[HSE12s] Ag₂RhBr₆ (silver rhodium bromide) in #162, neutral O interstitial (Oᵢ), supercell of 27 atoms: near-Fermi-level density of states (DOS, window half-width ≈ 0.4 eV) = 0.626 states/eV per atom
[HSE06] Y₄CSn₂ (100) in #139, 4.7-Å-thick slab: IP = 3.2 eV
[r2SCAN] Ba₂CaRuO₆ (barium calcium ruthenium oxide) in #225, Cd at the Ca position (Cd_Ca), substituted fraction x = 1/4 (remark: not the ground state): substitution energy = 4.4 eV
[PBEsol] MnFe₂F₈ (manganese iron fluoride) in #121 (remark: not the ground state; without LO-TO splitting): top zone-centre optical mode = 459 cm⁻¹
[HISS] Ir₂Ni intermetallic in #71, (110) slab, 13.0-Å-thick slab: near-Fermi-level density of states (DOS, window half-width ≈ 0.2 eV) = 0.635 states/eV per atom
[PBEsol] ScPtPdZn intermetallic in #119, (100) slab, 4.1-Å-thick slab: electron work function = 3.9 eV
[PET-OMat-S (machine-learned potential)] V₅MnSi₂ (vanadium manganese silicide) in #115, neutral vacant vanadium site (Va_V) (site 2 of 2), 32-atom supercell, referenced to the pure elements: ΔEf = 2.3 eV
[r2SCAN] Hf₂In₄Ga intermetallic in #127, neutral native Ga interstitial (Gaᵢ), supercell of 28 atoms: reflectance at 589 nm = 56.25 %, absorption index k at 589 nm = 3.422, 193 nm refractive index = 0.969, absorption index k at 193 nm = 2.600
[PBEsol] DyNiSb₂ (dysprosium nickel antimonide) in #129: near-Fermi-level density of states (DOS, window half-width ≈ 0.4 eV) = 1.567 states/eV per atom, spin polarization near the Fermi level = -64.50 %, largest single-site spin moment (m_max) = 4.682 Bohr magnetons
[r2SCAN] WRu₂Pt intermetallic in #123, neutral vacant Pt site (Va_Pt), supercell of 32 atoms: mean radial displacement of the defect's first coordination shell (positive outward) = -0.048 angstrom, maximum displacement of a host atom from its unrelaxed position = 0.074 angstrom
[r²SCAN+rVV10] Cr3MnGa2 in P4mm, Sn substituting for Ga (next to 6 Cr, 4 Ga and 4 Mn), 1 in 8: near-Fermi-level density of states (DOS, window half-width ≈ 0.4 eV) = 0.733 states/eV per atom
[PET-OMat-S (machine-learned potential)] Ti₂VS₃ (titanium vanadium sulfide) in #182: bulk modulus = 128 GPa
[r2SCAN] K₂MnGeF₆ (10-10) in #148, 7.0-Å-thick slab: E_vac − E_CBM = 1.4 eV
[vdW-DF2] Ag₂CdI₄ (silver cadmium iodide) in #121, neutral vacant I site (Va_I), 35-atom supercell, referenced to the pure elements (remark: doubtful: it includes the strain energy of another functional's geometry): ΔEf = 3.0 eV
[HISS] ordered Cd₀.₈Hg₀.₂S₀.₈Te₀.₂ (010) in #8, 6.3-Å-thick slab: calculated minimum vertical band gap = 2.718 eV
[LDA] WSSe in Pm, sheet, 2 layers: calculated VBM–CBM gap = 1.2 eV [measured: WSSe (P3m1): optical gap = 1.84 eV (film, 1 layer, photoluminescence band centre)]
[r2SCAN] Nb₅Te₄ (niobium telluride) in #87, Ir at the Nb position (Ir_Nb) (7-fold site), substituted fraction x = 1/15: near-Fermi-level density of states (DOS, window half-width ≈ 0.4 eV) = 0.601 states/eV per atom
[r2SCAN] Hf₂GaN (hafnium gallium nitride) in #194, (10-10) slab, 13.8-Å-thick slab: calculated VBM–CBM gap = 0.0 eV
[PBEsol+DMFT] PtCoMn₄ intermetallic in #11: maximum PM-phase persistent d-shell moment = 2.089 Bohr magnetons, maximum short-time (τ = 0) d-shell moment = 2.798 Bohr magnetons
[SOGGA] V₂Ir₃Zn intermetallic in #123, neutral Zn antisite on the vanadium site (Zn_V), 24-atom supercell, referenced to the pure elements (remark: doubtful: it includes the strain energy of another functional's geometry): ΔEf = 0.7 eV
[r2SCAN] Hf₄CN (100) in #109, 7.5-Å-thick slab: near-Fermi-level density of states (DOS, window half-width ≈ 0.2 eV) = 0.638 states/eV per atom
[r2SCAN] Pd2Ag2Al in I4/mmm: near-Fermi-level density of states (DOS, window half-width ≈ 0.4 eV) = 0.263 states/eV per atom
[v2-sregTM] ZrIr₂In intermetallic in #139, (100) slab, 6.4-Å-thick slab: electron work function = 4.3 eV
[PBEsol] V₅W₂Cr intermetallic in #139, (100) slab, 8.5-Å-thick slab: γ_surf = 3.0 J m-2
[HSE06] La₃Pd₆Zn₂Al intermetallic, (10-10) thin film, thickness ≈ 10 Å, indices referred to the ordered cell, Sc substituted for the outermost La (remark: doubtful: the cells may differ in a second way, such as a distortion that only some of them made, so their differences needn't come from the stated change): near-Fermi-level density of states (DOS, window half-width ≈ 0.2 eV) = 0.362 states/eV per atom
[AM05] Pb₄GeTe₅ (110) in #79, 14.2-Å-thick slab (remark: doubtful: it includes the strain energy of another functional's geometry): γ_surf = 0.3 J m-2
[HSE06] Mn₂CoAl intermetallic in #99 (remark: doubtful: it includes the strain energy of another functional's geometry): formation energy = -0.1 eV per atom
[PBEsol] Mg₂Pd₃Zn intermetallic in #123, (101) slab, 11.4-Å-thick slab: electron work function = 3.8 eV
[SevenNet-l3i5 (machine-learned potential)] W₃VS₅Se₃ in #156, neutral H interstitial (Hᵢ), 36-atom supercell, referenced to the pure elements (remark: doubtful: it includes the strain energy of another functional's geometry): ΔEf = 1.7 eV
[TASK] MnPd₆Bi intermetallic in #123: near-Fermi-level density of states (DOS, window half-width ≈ 0.4 eV) = 0.562 states/eV per atom, spin polarization near the Fermi level = -5.28 %, largest single-site spin moment (m_max) = 4.361 Bohr magnetons
[PBEsol] SrIr₂Ge₂ (strontium iridium germanide) in #139: formation energy = -0.6 eV per atom
[PET-OMat-S (machine-learned potential)] NbPd₃ intermetallic in #194: bulk modulus = 193 GPa